According to r2SCAN+rVV10, ordered Mo₀.₇₅W₀.₂₅S₃ in Cm has a CBM effective mass of 1.00 m0. At the DFT (r2SCAN) level, Ti2Co4CuRh in P4/mmm (remark: doubtful) shows an average volume per atom of 12.2 A^3/atom. At the r2SCAN-L level, MnCo3 in P63/mmc shows a computed energy band gap of 0.00 eV. According to DFT-PBEsol, Hf2Ti2NbN5 in R-3m (-1.2% biaxial strain in the (0001) plane) has an average DOS within approximately ±0.2 eV of the Fermi level of 0.343 states/eV per atom, a strain energy per atom of 4.839 meV/atom and an average in-plane stress (tensile positive) of -6.164 GPa. According to LDA+SOC, SnSe₃ in P4/nmm (remark: doubtful: it relaxed to a cell whose proportions differ from the given one's by over 8%) has an average DOS within approximately ±0.2 eV of the Fermi level of 0.432 states/eV per atom. At the MACE-MPA-0 (machine-learned potential) level, SnHf₂SiO₈ in Cmm2 (remark: without LO-TO splitting) shows a highest phonon wavenumber at q = 0 (without LO–TO splitting) of 791 cm-1. At the rev-vdW-DF2 level, Pd3ZrSSe4 in P3m1 shows an average volume per atom of 19.4 A^3/atom. According to hybrid DFT (HSE06), Nb₂Ta₆Sc in P-3m1 has a computed energy band gap of 0.00 eV. At the GLLB-SC level, AgGaS2 in I-42d (on the lattice of AgGaSe2) shows a hole effective mass (harmonic mean over directions) of 0.540 m0. At the hybrid DFT (HSE06) level, Al₂AgLiSe₄ in I-4 shows a computed Eg (direct) of 3.179 eV, a VRH shear modulus G of 19.81 GPa, an aggregate Young's modulus Y (VRH) of 52.10 GPa, a C11 of 65.74 GPa, a C12 of 34.83 GPa and a C13 of 40.00 GPa. According to hybrid DFT (HSE06), InN in P4₂/mnm has a computed Eg (direct) of 0.821 eV. Experiment gives InN (wurtzite, P63mc) a band gap of 0.7 eV (298 K, approximate). At the DFT (r2SCAN) level, In₃B₂Sb₅ in C2/m shows a ρ of 6.497 g/cm3, an average nearest-neighbour interatomic distance of 2.673 Å, an a-axis lattice constant of 14.59 Å, a unit-cell parameter b of 3.436 Å, a lattice constant c of 11.96 Å and a β (conventional cell) of 123.8 deg. According to PET-MAD-S 1.6 (machine-learned potential), AlInPSb in P-4m2 (on the lattice of InGaPSb) has a VRH shear modulus G of 28.89 GPa, an aggregate Young's modulus Y (VRH) of 74.48 GPa, a C11 of 102.0 GPa, a C12 of 28.34 GPa, a C13 of 45.67 GPa and a C33 of 86.05 GPa. At the hybrid DFT (HSE06) level, LaMg₂As₂ in P-3m1 (+4.5% biaxial strain in the (0001) plane, other dimensions held) shows an average DOS within approximately ±0.2 eV of the Fermi level of 0.349 states/eV per atom. At the rVV10 level, C₁₄H₁₂O₈S₄ in P-1 (-0.5% uniaxial strain along [001]) (remark: doubtful: the cell isn't fully relaxed) shows a computed Eg (direct) of 0.745 eV. At the r2SCAN+rVV10 level, CS₂ in P6₃/mmc shows an average volume per atom of 13.8 A^3/atom. According to DFT-PBEsol, GdRbS₂ in P6₃/mmc has a ρ of 4.723 g/cm3, an average nearest-neighbour interatomic distance of 2.898 Å, an a-axis lattice constant of 4.060 Å, a lattice constant c of 15.12 Å and an average of the 6 shortest interatomic distances from the Gd site of 2.767 Å. At the DFT (r2SCAN) level, Hg₂BeSe₂Te in P3m1 shows a VRH shear modulus G of 18.83 GPa, an aggregate Young's modulus Y (VRH) of 50.39 GPa, a C11 of 75.13 GPa, a C12 of 34.83 GPa, a C13 of 37.12 GPa and a C33 of 104.4 GPa. At the PBEsol+DMFT level, Pt₂SnV₂Te₁₀ in Cm shows a long-time d-shell moment in the paramagnet (maximum over sites) of 2.160 Bohr magnetons and a maximum short-time (τ = 0) d-shell moment of 2.642 Bohr magnetons. According to BEEF-vdW, RhPt₄CrP in P4/mmm has a net magnetic moment μ of 0.38 μ_B/atom. According to DFT (r2SCAN), Ni₂PtPdGe₂ in P4mm has an average volume per atom of 13.5 A^3/atom. At the HISS level, Ru4Fe2NiAl7 in C2/m shows an average DOS within approximately ±0.4 eV of the Fermi level of 0.168 states/eV per atom, a spin polarization near EF of -12.20 % and a largest on-site spin moment of 2.702 Bohr magnetons. At the DFT (LDA) level, C₁₀H₈Br₂F₂N₂Pd in P-1 (at 1 GPa) shows a CBM effective mass of 1.71 m0. According to MACE-MPA-0 (machine-learned potential), Ni₇Pd in P-6m2 (remark: without LO-TO splitting) has a highest phonon wavenumber at q = 0 (without LO–TO splitting) of 269 cm-1. According to DFT (r2SCAN), double perovskite TbNaCs₂Cl₆ has a computed energy band gap of 1.44 eV. When TbNaCs2Cl6 (Fm-3m) is measured, the optical gap is 5.08 eV (nanostructure, UV-vis absorption). According to hybrid DFT (HSE06), In₃MgCa₄ in R-3m has an average volume per atom of 29.1 A^3/atom. At the rVV10 level, ordered Ga₀.₈₇₅Al₀.₁₂₅S in P3m1 shows a computed energy band gap of 1.21 eV. According to hybrid DFT (HSE06), BaBi2Al2O7 in R32 has an a-axis lattice constant of 5.525 Å, a lattice constant c of 24.26 Å, a ρ of 5.604 g/cm3, an average nearest-neighbour interatomic distance of 1.891 Å, a minimum first-shell coordination distance d_min of Al of 1.739 Å and a longest center-to-vertex distance in the Al coordination polyhedron of 1.765 Å. At the hybrid DFT (HSE06) level, BaCa2GaO4F in I4/mcm (-3% biaxial strain in the (001) plane) shows an out-of-plane strain normal to (001) of 1.411 %. According to SevenNet-0 (machine-learned potential), Fe₂CrMgB₄ in Pmmm has a lowest zone-center optical phonon frequency (negative if imaginary) of 109.6 cm-1. According to DFT (r2SCAN), YbNbO4 in I41/amd has a CBM effective mass of 1.03 m0. According to MS-PBEl, CrNb₂B₆ in P6/mmm has a net magnetic moment μ of 0.21 μ_B/atom.